{"compound": "GeO4Si", "space_group": "P63mc", "method": "HSE06@PBE", "calculated E_g^dir [eV]": 6.206}
{"compound": "Ge2NiO7Pb2", "space_group": "P21212", "method": "PBE+U", "largest local spin magnetic moment μ_spin [μB]": 1.800}
{"compound": "NaSb", "space_group": "P4/mmm", "system": "on the lattice of NaBi", "method": "PBE", "avg. NN distance r_NN [angstrom]": 3.443, "average distance from the Sb site to its 12 nearest neighbors [angstrom]": 3.453}
{"compound": "Si8TaW3", "space_group": "C2/m", "system": "+2% strain applied along the [100] axis", "method": "PBE", "largest W–ligand distance in the first coordination shell [angstrom]": 2.712, "mean transverse normal strain [%]": -0.352}
{"compound": "Ag3Au8Cu", "space_group": "C222", "method": "MACE-MPA-0 (machine-learned potential)", "lowest zone-center optical phonon frequency (negative if imaginary) [cm^-1]": -43.36}
{"compound": "RbLaF4", "space_group": "R-3m", "system": "+0.8% biaxial strain in the (0001) plane", "method": "LDA", "a [angstrom]": 4.185, "lattice constant c [angstrom]": 21.15, "D_calc [g/cc]": 4.664, "avg. NN distance r_NN [angstrom]": 2.402, "shortest Rb–neighbor distance in the first coordination shell [angstrom]": 2.733, "largest Rb–ligand distance in the first coordination shell [angstrom]": 3.024}
{"compound": "Bi3Sb2Te5", "space_group": "R-3m", "system": "P = 3 GPa", "method": "PBE", "remark": "doubtful: it relaxed to a cell whose proportions differ from the given one's by over 8%", "volume per atom [Å^3/atom]": 32}
{"compound": "FeSn2", "space_group": "Fmmm", "method": "PBEsol", "D_calc [g/cc]": 8.946, "avg. NN distance r_NN [angstrom]": 2.706, "a [angstrom]": 5.252, "b [angstrom]": 9.093, "lattice constant c [angstrom]": 9.119, "average distance from the Sn site to its 15 nearest neighbors [angstrom]": 3.144}
{"compound": "CeYNi6B4", "space_group": "P6/mmm", "method": "PBEsol", "DOS within ~0.4 eV of E_F [states/eV per atom]": 0.919, "spin polarisation near the Fermi level [%]": 15.97, "largest local spin magnetic moment μ_spin [μB]": 0.334}
{"compound": "Ba2LaO6Ru", "space_group": "P-1", "experimental value": "volume 15.59 Å³/atom (diffraction)", "method": "PBEsol", "volume per atom [Å^3/atom]": 15}
{"compound": "CaNb2O6Sr", "space_group": "P4/mmm", "method": "revTPSS", "remark": "doubtful: it includes the strain energy of another functional's geometry", "formation energy per atom [eV atom⁻¹]": -2.8}
{"compound": "Cd6SSe5", "space_group": "P2/m", "method": "SevenNet-l3i5 (machine-learned potential)", "formation energy per atom [eV atom⁻¹]": -0.5}
{"compound": "S3Se5W4", "space_group": "P3m1", "method": "PBE+D3(BJ)", "calculated energy band gap [eV]": 0.8}
{"compound": "CaCuAlSb2", "space_group": "P3m1", "system": "+0.75% biaxial strain in the (0001) plane", "method": "AM05", "DOS within ~0.2 eV of E_F [states/eV per atom]": 0.102}
{"compound": "SiGe", "space_group": "P-6m2", "system": "+2% uniaxial strain along [11-20]", "method": "PET-OMat-S (machine-learned potential)", "lowest zone-center optical phonon frequency (negative if imaginary) [cm^-1]": 74.68}
{"compound": "α-Zr", "space_group": "P63/mmc", "experimental value": "volume 23.28 Å³/atom (diffraction)", "method": "WC", "volume per atom [Å^3/atom]": 22}
{"compound": "HfO8TiV2", "space_group": "C222", "method": "PBEsol", "net spin moment [μ_B/atom]": 0.2}
{"compound": "FeLuO3", "space_group": "P63cm", "system": "[0001] axis strained by -2.4%, remaining dimensions unchanged", "experimental value": "FeLuO3 (P63cm): ordered moment 2.84 μB (for Fe, at 6 K, by neutron diffraction, on a bulk sol-gel sample)", "method": "PBE", "largest local spin magnetic moment μ_spin [μB]": 3.396, "elastic strain energy [meV per atom]": 5.461, "uniaxial tensile stress (negative in compression) [GPa]": -6.354}
{"compound": "Br3RbSn", "space_group": "Pm-3m", "system": "(111) in-plane biaxial strain of +1%", "method": "PBE", "conduction-band effective mass [mₑ]": 0.13}
{"compound": "Cr2N2NbW", "space_group": "P4/nmm", "system": "P4/nmm chemical order, 50% hetero-pairs", "method": "PET-OMat-S (machine-learned potential)", "volume per atom [Å^3/atom]": 11}
{"compound": "delafossite CuLaO2", "space_group": "R-3m", "system": "(0001) in-plane biaxial strain of +0.75%", "method": "MACE-MPA-0 (machine-learned potential)", "elastic strain energy [meV per atom]": 1.049, "mean in-plane normal stress in the tension-positive convention [GPa]": 1.225}
{"compound": "O6Pb2TiZr", "space_group": "P4/mmm", "method": "SevenNet-l3i5 (machine-learned potential)", "volume per atom [Å^3/atom]": 14}
{"compound": "C2SiTa", "space_group": "P3m1", "method": "PET-MAD-S 1.6 (machine-learned potential)", "volume per atom [Å^3/atom]": 12}
{"compound": "GaVC2", "space_group": "P3m1", "method": "LDA", "hole eff. mass (directional harmonic avg.) [mₑ]": 0.735}
{"compound": "F3Mn3O4P", "space_group": "R3", "method": "r²SCAN", "largest local spin magnetic moment μ_spin [μB]": 4.560}
{"compound": "Ta2RhCoAl4", "space_group": "R-3m", "system": "at 12 GPa", "method": "CHGNet 0.3.0 (machine-learned potential)", "volume per atom [Å^3/atom]": 14}
{"compound": "IrSe2", "space_group": "P-3m1", "system": "(0001) in-plane biaxial strain of +2.4%", "method": "PBE+D3(BJ)", "strain perpendicular to the (0001) plane [%]": -1.891}
{"compound": "perovskite-type BGdRh3", "system": "[110]–[001] shear strain: +3%", "experimental value": "unstrained BGdRh3 (Pm-3m): band gap 0 eV (metallic, no gap)", "method": "LDA", "calculated energy band gap [eV]": 0.0}
{"compound": "Zn2SnSiO6", "space_group": "R3", "system": "-1.2% biaxial strain in the (0001) plane", "method": "PBEsol", "calculated energy band gap [eV]": 2.5}
{"compound": "BiCrMnO6", "space_group": "P42nm", "method": "PBE+U", "a [angstrom]": 4.697, "lattice constant c [angstrom]": 9.382}
{"compound": "CdS", "space_group": "F-43m", "system": "on the lattice of CdSe", "experimental value": "unstrained CdS (sphalerite, F-43m): band gap 2.42 eV (298 K)", "method": "HSE06", "calculated E_g^dir [eV]": 1.386}
{"compound": "AuCuSn8", "space_group": "C222", "system": "(100) in-plane biaxial strain of -3.6%", "method": "PBE", "a [angstrom]": 6.853, "b [angstrom]": 11.30, "lattice constant c [angstrom]": 6.297, "D_calc [g/cc]": 8.241, "avg. NN distance r_NN [angstrom]": 2.793, "shortest Cu–neighbor distance in the first coordination shell [angstrom]": 2.741}